First-principles data

When CuFeCoAu (Pmm2) (-0.8% biaxial strain in the (001) plane) is calculated with PBE, the volume is 13.4 Å³ per atom.
When hexagonal WSi2 (P6222) (-4.5% biaxial strain in the (0001) plane, other dimensions held) is calculated with PBE (remark: without LO-TO splitting), the highest zone-center phonon is 482 cm⁻¹. As measured, WSi2 (I4/mmm) has a highest zone-centre phonon of 450 cm⁻¹ (film, Raman scattering).
When a nanosheet of CuFeCl₄ is calculated with PBE, the density of states within about 0.2 eV of the Fermi level is 0.578 states/eV per atom, the spin polarisation near the Fermi level is -97.40 % and the largest spin moment on one atom is 3.800 μB.
We ran r2SCAN on KV₄O₈ (#8) and found that its largest spin moment on one atom is 1.660 μB.
When a nanosheet of Cd₂AsI (keeping the Cd₂AsBr lattice) is calculated with HSE06, the computed smallest direct gap is 0.978 eV.
We ran LDA on Ca₃Al (#225) and found that its density of states within about 0.2 eV of the Fermi level is 0.738 states/eV per atom, its mean Fermi velocity is 3.925 10⁵ m/s, its shear modulus (Hill average) is 15.55 GPa, its Young's modulus (Hill average) is 39.47 GPa, its elastic constant C11 is 37.79 GPa and its elastic constant C12 is 23.89 GPa.
We ran PBE on cubic perovskite PbVO₃ and found that its formation energy is -1.85 eV per atom.
When TbV₃Ga₂ (#189) is calculated with PBE, the volume is 17.6 Å³ per atom.
We ran PBE on Ru3Rh2 (C2/m) (+2.25% shear strain between [001] and [010]) and found that its mean distance to the nearest neighbour is 2.634 Å, its shortest distance from Ru to its first shell of neighbours is 2.596 Å and its longest distance from Ru to its first shell of neighbours is 2.785 Å.
When Ti₂CdSi (#139) is calculated with PBEsol, the density of states within about 0.4 eV of the Fermi level is 0.765 states/eV per atom, the highest zone-centre vibration of the computed cell is 314.6 cm⁻¹ and the energy relative to the Pmmm order is 2.056 meV/atom.
We ran r2SCAN+D3(BJ) on ordered Hf₀.₅Ti₀.₅S₂ (#164) and found that its lowest optical phonon at the zone centre (negative if imaginary) is 32.09 cm⁻¹.
When MnCoB₂ (#31) is calculated with PBEsol, the formation energy is -0.48 eV per atom.